At the DFT (PBEsol) level, Ba4Hf2O12TiZr (I4mm) (uniaxially strained by -1.5% along [100]) (remark: doubtful) shows a hole mass (harmonic mean over directions) of 1.245 m_e.
According to DFT (PBE), GeSi2 (I-4m2) (remark: without LO-TO splitting) has a highest zone-center phonon of 468 cm⁻¹.
At the MACE-MPA-0 (machine-learned potential) level, ordered NiGe0.25Si0.75 (Pm) (under uniaxial strain of +1.5% in the [001] direction, other dimensions fixed) shows an energy relative to the unstrained cell of 1.871 meV/atom and a uniaxial stress, positive in tension of 3.140 GPa.
At the PET-OMat-S (machine-learned potential) level, Al8CuNi6Pt (Pmmm) shows a volume of 13 Å³ per atom.
According to DFT (r2SCAN), VFeC (P3m1) has a density of states within about 0.2 eV of the Fermi level of 0.677 states/eV per atom, a mean Fermi velocity of 2.753 10⁵ m/s, a spin polarisation near the Fermi level of 26.31 % and a largest spin moment on one atom of 1.843 μB.
At the DFT (PBEsol) level, ordered Sc0.75Al0.25N (R-3m) shows a bulk modulus of 222 GPa.
At the optB86b-vdW level, ordered Sb2S1.5Te1.5 (C2/m) (+2% equibiaxial strain in (001)) shows an energy relative to the unstrained cell of 3.976 meV/atom and a mean in-plane stress, positive in tension of 1.071 GPa.
At the rev-vdW-DF2 level, ordered InTe0.5Se0.5 (P6_3mc) (remark: doubtful: the gap is so narrow that the bands may be crossed or inverted) shows a computed smallest direct gap of 0.061 eV.
At the DFT (r2SCAN) level, a two-dimensional structure of GST124 (GeSb2Te4) (uniaxial ΔL/L0 = -0.5% along the in-plane direction orthogonal to a shortest lattice vector) shows a mean distance to the nearest neighbour of 2.964 Å, a height between the outermost atoms of 11.15 Å, a shortest distance from Te to its first shell of neighbours of 2.808 Å, a longest distance from Te to its first shell of neighbours of 3.324 Å and a transverse strain in the plane of 0.142 %.
According to PW91, In2GaAlO6 (R3) (+1% biaxial strain in the (0001) plane) has a computed smallest direct gap of 2.260 eV.
At the WC level, ordered Ga0.125Al0.875As (C2/m) (under uniaxial strain of -2.25% in the [100] direction, other dimensions fixed) shows a density of states within about 0.4 eV of the Fermi level of 0.202 states/eV per atom.
At the revPBE level, zinc-blende Si0.5Sn0.5 (under uniaxial strain of +2% in the [111] direction, other dimensions fixed) shows an energy relative to the unstrained cell of 3.813 meV/atom and a uniaxial stress, positive in tension of 2.072 GPa.
At the PET-OMat-S (machine-learned potential) level, Ba2NbO6Sn (P4/mmm) (-0.8% equibiaxial strain in (110)) shows a volume of 15 Å³ per atom.
According to DFT (PBE), silver metaphosphate (AgPO3) (Fd-3m) has a volume of 10 Å³ per atom. Measurements on AgPO3 (P21/c) find a volume of 13.11 Å³/atom (diffraction).
According to DFT (PBEsol), AgCuSn2 (P-3m1) has a density of states within about 0.2 eV of the Fermi level of 0.346 states/eV per atom and a mean Fermi velocity of 10.59 10⁵ m/s.
According to DFT (PBE), ScFe3Mn3Sn6 (P6mm) (+0.75% biaxial strain in the (0001) plane) has a spin polarisation near the Fermi level of -26.89 %, a largest spin moment on one atom of 2.534 μB, an energy relative to the unstrained cell of 1.017 meV/atom and a mean in-plane stress, positive in tension of 1.699 GPa.